We ran r²SCAN on SrCaPb (Pnma, no. 62) and found that its volume is 35.8 Å³/atom. In experiments on it, the volume is 35.84 Å³/atom (diffraction). We ran MACE-MPA-0 (machine-learned potential) on Pd2NiPtSi2 (P21/m) (4 + 4 superlattice) and found that its volume is 14.1 Å³/atom. We ran PBEsol on Cs2BiSbTe4 (Pm, no. 6) ((1,1) superlattice) and found that its volume is 39.0 Å³/atom. We ran PBEsol on NbMo4 (I4/m, no. 87) and found that its volume is 15.7 Å³/atom. When Ti2Si (I4/mcm, no. 140) is calculated with r²SCAN, the volume is 15.4 Å³/atom. We ran HSE12s on In2SeS (P4/nmm) (4 + 4 superlattice) and found that its volume is 23.8 Å³/atom. We ran r²SCAN on CaPt2BiSb (P21/m) and found that its volume is 23.8 Å³/atom. When NaLiTiCrSe4 (P2/m, no. 10) ((1,1) superlattice) is calculated with PBEsol, the volume is 19.4 Å³/atom. When Cu2C2N2SeS (Pc) (2 + 2 superlattice) is calculated with PET-OMAD-S (machine-learned potential), the volume is 17.8 Å³/atom. We ran PBEsol on UBiTe (P4/nmm, no. 129) and found that its volume is 28.1 Å³/atom. When HfNbCSe (P-6m2, no. 187) is calculated with mBEEF, the volume is 15.0 Å³/atom. We ran HSE06 on TiFeIrAl (F-43m, no. 216) and found that its volume is 13.1 Å³/atom.